tetragonal CaAgAs [I41md, tetragonal] by DFT-LDA -> density of states within about 0.2 eV of the Fermi energy 0.310 states/eV per atom, energy per atom referenced to the P63mc structure 109.0 meV/atom
tetragonal Ba4Ge [I4/m, tetragonal] by PET-OMAD-S (machine-learned potential) -> elastic modulus C44 8.18 GPa, Hill-averaged Poisson ratio 0.232
tetragonal Lu2Cu2S5 [P42/m, tetragonal] by DFT (PBEsol) -> density 6.256 g/cc, mean distance to the closest neighbouring atom 2.408 Å, length of lattice vector a 7.294 Å, cell parameter along the c axis 6.359 Å, mean Lu-site bond distance (CN = 8) 2.800 Å
monoclinic C10H8N2S2 [P21/c, monoclinic] by rVV10 -> cell volume per atom 10.5 Å3/atom [lab value: volume = 10.94 Å³/atom (153 K, diffraction)]
tetragonal Ta2TiNb12 [I4/m, tetragonal], -0.75% axial strain in the [001] direction by r²SCAN+D3(BJ) -> density of states within about 0.4 eV of the Fermi energy 1.381 states/eV per atom
monoclinic CrBi3Se6S2 [C2/m, monoclinic] by rev-vdW-DF2 (remark: doubtful: it relaxed to a cell whose proportions differ from the given one's by over 8%) -> cell volume per atom 25.1 Å3/atom
tetragonal Ru2NiSn [P4/mmm, tetragonal] by DFT (r2SCAN) -> theoretical energy band gap 0.00 eV
trigonal In7GaSe4S4 [P3m1, trigonal], +1.5% axial strain in the [0001] direction by PET-OMat-S+D3(BJ) (machine-learned potential) -> strain-induced change in total energy 0.640 meV/atom, uniaxial tensile stress (negative in compression) 0.473 GPa
orthorhombic Sn4S3Te [Amm2, orthorhombic], (100)-plane biaxial strain: +1.6%, cell clamped out of plane by mBEEF -> theoretical min. direct gap 0.217 eV
monoclinic Co3RuAg6Cu6 [Pm, monoclinic], -0.5% axial strain in the [100] direction by HISS -> total magnetic moment per atom 0.50 μB/atom
tetragonal MgCdHg2Te4 [I-42m, tetragonal] by DFT (r2SCAN) -> formation energy -0.49 eV/atom
quaternary Heusler MnFeCoGa [F-43m, cubic], -0.75% equibiaxial strain in (001) by OFR2 -> total magnetic moment per atom 1.35 μB/atom [lab value: unstrained MnFeCoGa (F-43m): saturation moment per atom = 0.8 μB (5 K, SQUID magnetometry)]
chalcopyrite ZnGeP2 [I-42d], -1.5% biaxial strain in the (110) plane by DFT (PBEsol) -> cell volume per atom 19.3 Å3/atom [lab value: unstrained ZnGeP2 (I-42d): volume = 20.05 Å³/atom (diffraction)]
rhombohedral Au4B [R-3m, rhombohedral], -2.4% equibiaxial strain in (0001) by PET-OMat-S (machine-learned potential) -> strain-induced change in total energy 7.497 meV/atom, direction-averaged in-plane stress σip (positive for tension) -2.429 GPa
A15 Mo3Ge, at 4.5 GPa by LAK -> density of states within about 0.2 eV of the Fermi energy 0.473 states/eV per atom
Mn2Sb3 [R-3c] by DFT (PBEsol) -> cell volume per atom 19.9 Å3/atom
monoclinic Si2H4O2SSe [Pc, monoclinic] by rVV10 -> electron effective mass 0.90 m₀
rhombohedral MgLa2FeSe6 [R-3, rhombohedral] by DFT (PBEsol) -> total magnetic moment per atom 0.14 μB/atom
HfZrCo2Zn2 [Amm2] by DFT (PBEsol) -> cell volume per atom 14.7 Å3/atom
rhombohedral AgBiSe2 [R-3m, rhombohedral] by r²SCAN+rVV10 -> median of the optical transition energies 2.589 eV
monoclinic TiPdZn6 [C2/m, monoclinic] by DFT (r2SCAN) -> density 7.873 g/cc, mean distance to the closest neighbouring atom 2.627 Å, length of lattice vector a 8.721 Å, lattice parameter b 4.001 Å, cell parameter along the c axis 7.250 Å, angle β between the conventional lattice vectors a and c 114.3 deg
SnSi4O9 [C2] by DFT (PBEsol) -> formation energy -2.56 eV/atom
tetragonal SnC9Si2 [P-4m2, tetragonal] by DFT (PBEsol) -> density of states within about 0.4 eV of the Fermi energy 0.096 states/eV per atom
tetragonal Sc4Pt3Zn [P4/mmm, tetragonal], (001)-plane biaxial strain: +1.6%, cell clamped out of plane by SG4 -> density of states within about 0.2 eV of the Fermi energy 0.558 states/eV per atom, direction-averaged in-plane stress σip (positive for tension) 4.294 GPa